First-principles data

| Formula | Symmetry | System | lab value | Theory | Remark | Result |
|---|---|---|---|---|---|---|
| Na2GeCl4 | Cmmm | - | - | LDA | - | harmonic mean of the directional hole effective masses 1.624 m_0; shear modulus (VRH average) 12.06 GPa; E_VRH 30.47 GPa; maximum zone-centre vibrational frequency of the computational cell 236.2 1/cm; Poisson's ratio (Hill) 0.264; polycrystalline longitudinal sound velocity 3.743 km s⁻¹ |
| ordered BeSnP1.5As0.5 | C2, monoclinic | - | - | PBEsol | - | shear sound speed (polycrystalline) 3.345 km s⁻¹; Debye temperature derived from elastic moduli 406.0 K |
| molybdenum trioxide-II | - | under biaxial strain of +3% in the (001) plane | unstrained MoO3 (Pnma): band gap 2.9 eV | HISS | - | calculated electronic band gap 4.37 eV |
| Ti2TaPd3Ge3 | Amm2, orthorhombic | - | - | HSE06 | - | average volume per atom 15.5 A^3/atom |
| Ti3S2Te4 | P3m1, trigonal | P = 4 GPa | - | r²SCAN+rVV10 | - | lowest ω_opt(Γ) (< 0 if imaginary) 31.66 1/cm |
| CrCdInF6 | P312, trigonal | - | - | PBEsol | - | average volume per atom 16.8 A^3/atom |
| RuAl2 | I4/mmm, tetragonal | - | - | PET-OMAD-S (machine-learned potential) | - | compression modulus 166 GPa |
| MgGa2Se2Te2 | C2, monoclinic | - | - | PBEsol | - | E_form -0.59 eV atom⁻¹ |
| Au5Ag | P4/mmm | - | - | PBEsol | - | E_form -0.03 eV atom⁻¹ |
| ZrMn2O6 | P-31m | at 2.5 GPa | - | HSE06 | not the ground state | cell length a 4.823 Å; lattice constant c 4.535 Å; ρ_calc 5.400 g/cc; ⟨dNN⟩ 1.897 Å; minimum distance from Mn to its nearest neighbors 1.871 Å; longest Mn–neighbour distance in the first coordination sphere 1.871 Å |
| ilmenite-type calcium stannate | - | - | band gap 4.4 eV (powder, optical absorption) | HSE06 | - | calculated electronic band gap 4.85 eV |
| Cr2FeIr9 | P-3m1 | - | - | MACE-MPA-0 (machine-learned potential) | - | shear sound speed (polycrystalline) 3.446 km s⁻¹; Debye temperature derived from elastic moduli 471.6 K |
| indium niobate | P21/c, monoclinic | - | - | PBEsol0 | - | calculated electronic band gap 4.22 eV |
| Sr2CuZnO4 | P4/mmm, tetragonal | under biaxial strain of +1% in the (001) plane | - | PBEsol | without LO-TO splitting | highest phonon wavenumber at q = 0 (without LO–TO splitting) 749 1/cm |
| V4As2CN | P-3m1, trigonal | - | - | r²SCAN+SOC | - | average volume per atom 11.7 A^3/atom |
| NiCuAl2 | R3m, rhombohedral | - | - | HISS | - | calculated electronic band gap 0.00 eV |
| ordered LiMg0.5Zn0.5H3 | R3, rhombohedral | P = 6 GPa | - | GW (G₀W₀@PBE) | - | calculated electronic band gap 4.39 eV |
| ZrAgAl | P-6m2, hexagonal | - | - | r²SCAN | - | lowest ω_opt(Γ) (< 0 if imaginary) 109.2 1/cm |
| Fe3Al2Ge | P-3m1, trigonal | fixed Fe3Al2Si cell | - | r²SCAN | - | average DOS within approximately ±0.2 eV of the Fermi level 0.772 states/eV per atom; spin polarisation of the electronic states near the Fermi level -64.13 %; maximum local spin moment 0.681 Bohr magnetons |
| Nb3W5 | I-4m2, tetragonal | - | - | r²SCAN | - | cell length a 4.540 Å; lattice constant c 12.83 Å; ρ_calc 15.04 g/cc; ⟨dNN⟩ 2.774 Å |
| AgPd | I41/amd | - | - | LDA (VWN) | doubtful | average band velocity magnitude at EF 4.471 10⁵ m/s |
| Sr2HfS4 | Pbam | +1% uniaxial strain along [010] | - | PBEsol | - | average volume per atom 24.2 A^3/atom |
| Mg2Zn4SSe2Te3 | Pm | - | - | r²SCAN | - | relative permittivity εr (electronic contribution, averaged over directions) 6.164; zero-frequency electronic refractive index (directional average) 2.483 |
| SnPtS2Se2 | P3m1, trigonal | - | - | rVV10 | without LO-TO splitting | highest phonon wavenumber at q = 0 (without LO–TO splitting) 301 1/cm |
| Al5NP3As | Imm2 | - | - | PBEsol | - | shear modulus (VRH average) 48.43 GPa; E_VRH 124.2 GPa; Poisson's ratio (Hill) 0.282; HV (empirical estimate) 7.314 GPa; polycrystalline longitudinal sound velocity 7.456 km s⁻¹ |
| IBrCl2 | P-1, triclinic | P = 2 GPa | - | HSE06+D3 | - | average volume per atom 29.0 A^3/atom |
| NbNi2Sn | Fm-3m, cubic | - | - | r²SCAN | - | average DOS within approximately ±0.2 eV of the Fermi level 0.510 states/eV per atom; average band velocity magnitude at EF 4.175 10⁵ m/s |
| ordered Sr0.25Ca0.75Te0.5S0.5 | Cmmm, orthorhombic | - | - | PET-MAD-S 1.6 (machine-learned potential) | - | shear modulus (VRH average) 30.60 GPa; E_VRH 74.94 GPa; maximum zone-centre vibrational frequency of the computational cell 265.6 1/cm; mixing energy relative to SrCa3S4 and SrCa3Te4 in the Cmmm structure 93.17 meV/atom; Poisson's ratio (Hill) 0.224; polycrystalline longitudinal sound velocity 4.780 km s⁻¹ |
| K2Na2SnO4 | C2/m | - | - | r²SCAN | - | average volume per atom 15.9 A^3/atom |
| ordered ZnS0.5Se0.5 | P-4m2, tetragonal | - | - | HSE12 | - | average volume per atom 21.4 A^3/atom |
| Zn2SiO4 | I-42m | - | - | mBEEF | - | harmonic mean of the directional hole effective masses 1.917 m_0 |
| NaCl-type gallium telluride | - | [001], [110] shear strain component = +4.5% | - | v2-sregTM | - | average DOS within approximately ±0.2 eV of the Fermi level 0.424 states/eV per atom; average band velocity magnitude at EF 10.54 10⁵ m/s |